Simulation summary

Q: What does MACE-MPA-0 (machine-learned potential) give for Al2As3Ga3N2 (space group No. 160)?
A: The ΔH_f is -0.4 eV/atom.

Q: What does PBEsol give for As2GeZn (space group No. 160) (remark: doubtful: it includes the strain energy of another functional's geometry)?
A: The ΔH_f is -0.1 eV/atom.
As measured, As2GeZn (I-42d) has a formation enthalpy of -73.2 kJ/mol.

Task: estimate the PBE result for LuAuGe (space group P63mc).
Answer: ΔH_f -0.8 eV/atom

Task: estimate the r2SCAN result for LaMnO3 (space group No. 167) (remark: doubtful: it includes the strain energy of another functional's geometry).
Answer: ΔH_f -3.0 eV/atom
As measured, LaMnO3 (Pnma) has a formation enthalpy of -1425 kJ/mol (298.15 K, experimental standard enthalpy).